DFT results

crystal  symmetry  system  functional  remark  VBM depth below vacuum [eV]  experiment
Ag1 Cu1 I2  P21/m  free-standing 2D crystal, layer number N = 1  PBE+D3  -  5.00  -
Cs1 Li1 O4 Te1 (100)  I-4  d_slab = 15.1 Å  HSE06@PBE  -  8.12  -
Sb2Se3  Pnma  sheet, 3 layers  LDA  -  5.12  Sb2Se3 (orthorhombic, Pbnm setting, Pnma): ionisation energy = 5.13 eV ((100) face, XPS valence band edge and secondary electron cut-off)
Ge1 Si1 (11-20)  R-3m  H-capped slab of thickness 7.9 Å  rSCAN  -  4.79  -
GeSi3  Fmm2  (100) surface, 7.8 Å film, hydrogen-capped  PBE  -  4.81  -
Ga1 In3 Se2 Te2  Cm  free-standing 2D crystal, thickness of 2 layers  r2SCAN+D4  doubtful  5.39  -
marcasite-type OsP2 (010)  -  d_slab = 11.8 Å  WC  -  5.37  -
O2 Zr1 (100)  P42/nmc  d_slab = 7.2 Å  PBEsol  -  5.91  -
Al1 As3 Ga2 (11-20)  P3m1  d_slab = 10.0 Å  r2SCAN  -  5.32  -
Cs2 F6 Si1 (110)  Fm-3m  d_slab = 9.4 Å  HSE06@PBE  -  9.57  -
α-V2O5 (010)  -  d_slab = 17.3 Å  PBE  -  6.58  -
corundum-type In2O3  R-3c  (0001) surface, 7.3 Å film  HSE06@PBE  -  7.92  In2O3 (Ia-3): ionisation energy = 8.15 eV